- TlTaBr5Cl3 [#1]: r2SCAN+rVV10 total (electronic + ionic) dielectric constant 27.3
- NaBiTe2 [R-3m]: r2SCAN+rVV10 total (electronic + ionic) dielectric constant 42.0
- KWO2N [#99]: r²SCAN total (electronic + ionic) dielectric constant 33.7
- Hf2ON2 [Immm]: r²SCAN total (electronic + ionic) dielectric constant 71.8
- Be2SiO4 [R-3]: r²SCAN total (electronic + ionic) dielectric constant 5.9; vs observed: static permittivity = 6.21 (phenacite, single crystal, at 1 MHz, average over directions, two-terminal with edge corrections)
- Na2Nb2(P2O7)3 [P63/m]: r²SCAN total (electronic + ionic) dielectric constant 8.0
- Be(N3)2 [#84]: r2SCAN+rVV10 total (electronic + ionic) dielectric constant 3.8
- Li2ZnF4 (lithium zinc fluoride) [#12]: r2SCAN+rVV10 total (electronic + ionic) dielectric constant 6.6
- Ca2TiO4 (calcium titanium oxide) [#61]: GGA-PBEsol total (electronic + ionic) dielectric constant 62.0
- NaNbMoO6 [R3]: r²SCAN total (electronic + ionic) dielectric constant 28.3
- orthorhombic BaSiO3: r²SCAN total (electronic + ionic) dielectric constant 12.4; vs observed: static permittivity = 11.1 (polycrystal, 92.4% dense, Hakki-Coleman resonator)
- NaBaLaCl6 (sodium barium lanthanum chloride) [#143]: r²SCAN total (electronic + ionic) dielectric constant 9.4
- Sc3In3SnSe7 (scandium indium tin selenide) [#146]: r2SCAN+rVV10 total (electronic + ionic) dielectric constant 32.3
- Na2Be(CO3)2 [#5]: r²SCAN total (electronic + ionic) dielectric constant 4.8
- Rb2GeI2Br2 [#42]: r2SCAN+rVV10 total (electronic + ionic) dielectric constant 27.4
- Cs2SrCl4 [I4/mmm]: r2SCAN+rVV10 total (electronic + ionic) dielectric constant 9.8
- NiThS2 (nickel thorium sulfide) [#156]: r²SCAN total (electronic + ionic) dielectric constant 21.5
- NaScSi2O6 [C2/c]: r²SCAN total (electronic + ionic) dielectric constant 8.1
- NaPO3 [P21]: r2SCAN+rVV10 total (electronic + ionic) dielectric constant 7.1
- GeBr2 [#147]: r2SCAN+rVV10 total (electronic + ionic) dielectric constant 42.0
- Sm3AgSnS7 (samarium silver tin sulfide) [#173]: r²SCAN total (electronic + ionic) dielectric constant 15.6
- Ra2SrHf3O9 (radium strontium hafnium oxide) [#14]: r²SCAN total (electronic + ionic) dielectric constant 42.4
- Sn(SCN)2 [#2]: r2SCAN+rVV10 total (electronic + ionic) dielectric constant 14.8
- BiAsO4 [#141]: r²SCAN total (electronic + ionic) dielectric constant 27.4